Calculated properties

compound & space group & case & method & remark & highest phonon wavenumber at q = 0 (without LO–TO splitting) [1/cm] & measured \\
\hline
Mg$_{2}$Si & Fm$\bar{3}$m, No. 225 & +1.2% axial strain in the [001] direction & PET-OMAD-S (machine-learned potential) & without LO-TO splitting & 275 & unstrained Mg2Si (Fm-3m): highest zone-centre phonon = 266.9 cm⁻¹ (300 K, infrared-active TO mode) \\
Cu$_{2}$MoPt$_{3}$ & P4/mmm, No. 123 & - & PBEsol & without LO-TO splitting & 239 & - \\
FeNiSi$_{2}$Zr & I$\bar{4}$m2, No. 119 & - & r2SCAN & without LO-TO splitting & 509 & - \\
NiAg4Sn & C2/m & - & PBEsol & without LO-TO splitting & 195 & - \\
BaSn$_{2}$Te$_{4}$Tl$_{2}$ & C2/m, No. 12 & +1.5% axial strain in the [010] direction & PBEsol & without LO-TO splitting & 144 & - \\
O$_{2}$SrZn & Cmcm, No. 63 & - & rigid-ion Morse (force field) & without LO-TO splitting & 750 & - \\
Nb$_{2}$Te & P4/nmm, No. 129 & - & rVV10 & without LO-TO splitting & 230 & - \\
AsB$_{2}$P & P$\bar{4}$m2, No. 115 & 8 GPa & SOGGA11 & without LO-TO splitting & 789 & - \\
AsB$_{2}$NbTa$_{2}$ & Amm2, No. 38 & at the lattice parameters of Ta$_{2}$NbAsP$_{2}$ & PBEsol & without LO-TO splitting & 424 & - \\
BaCuGaGe$_{2}$ & I$\bar{4}$m2, No. 119 & - & PET-MAD-S 1.6 (machine-learned potential) & without LO-TO splitting & 202 & - \\
Ag$_{5}$La & F$\bar{4}$3m, No. 216 & - & MACE-MPA-0 (machine-learned potential) & without LO-TO splitting & 195 & - \\
Pb$_{2}$PtRhTi$_{2}$ & P$\bar{6}$m2, No. 187 & at the lattice parameters of Ti$_{2}$RhPtAl$_{2}$ & HSE06 & without LO-TO splitting & 284 & - \\
InLuMg$_{2}$Y$_{2}$ & P$\bar{3}$m1, No. 164 & biaxially strained by +0.75% in the (0001) plane & PBEsol & without LO-TO splitting & 240 & - \\
CdSbP & C2 & - & HSE06 & without LO-TO splitting & 437 & - \\
H$_{6}$MgNaRh & F$\bar{4}$3m, No. 216 & - & PBEsol & without LO-TO splitting & 1969 & - \\
InO$_{4}$P & Cmcm, No. 63 & at the lattice parameters of BiPO$_{4}$ & PBEsol & without LO-TO splitting & 969 & - \\
GaSiSrZn$_{2}$ & I4mm, No. 107 & +1.6% axial strain in the [100] direction & HSE06 & without LO-TO splitting & 313 & - \\
Se$_{2}$Te$_{2}$VW & P$\bar{6}$m2, No. 187 & - & r2SCAN+rVV10 & without LO-TO splitting & 322 & - \\
AuCuNa$_{2}$Se$_{2}$ & C2/m, No. 12 & - & r2SCAN+D3(BJ)-ATM & without LO-TO splitting & 327 & - \\
InGa2P2As & I-4m2 & at 2 GPa & PBEsol & without LO-TO splitting & 357 & - \\
AlNSiZr & P6$_{3}$mc, No. 186 & - & MACE-MPA-0 (machine-learned potential) & doubtful: it relaxed to a cell whose proportions differ from the given one's by over 8%; without LO-TO splitting & 421 & - \\
NiO$_{6}$Zn$_{5}$ & C2/m, No. 12 & applied [100]–[010] shear of +1.5% & r2SCAN & without LO-TO splitting & 529 & - \\
ordered CaSe$_{0.8}$Te$_{0.2}$ & I4/m, No. 87 & - & PET-OMAD-S+D3(BJ) (machine-learned potential) & without LO-TO splitting & 256 & - \\
Al$_{4}$ScTi & F$\bar{4}$3m, No. 216 & - & PBEsol & without LO-TO splitting & 520 & - \\
In3Al2GaN6 & C2/m & - & HSE06 & without LO-TO splitting & 637 & - \\
Mg$_{2}$Pb$_{2}$Se$_{3}$Te & Cm, No. 8 & - & r2SCAN & without LO-TO splitting & 238 & - \\
RbNaZn2P2 & P-3m1 & - & PET-OMat-S (machine-learned potential) & without LO-TO splitting & 311 & - \\
In3GaSbAs3 & R3m & - & r2SCAN & without LO-TO splitting & 248 & - \\
S$_{4}$Se$_{6}$Sn$_{4}$Ti & P3m1, No. 156 & 2 GPa & rVV10 & without LO-TO splitting & 314 & - \\
Sc$_{2}$Te$_{3}$ & C2/c, No. 15 & 6 GPa & PET-OMAD-S (machine-learned potential) & without LO-TO splitting & 279 & - \\
Cu$_{2}$HgTe$_{2}$ & Pmmn, No. 59 & - & PET-OMat-S (machine-learned potential) & without LO-TO splitting & 159 & - \\
AsK$_{2}$Mg$_{2}$P & P4mm, No. 99 & - & PBEsol & without LO-TO splitting & 322 & - \\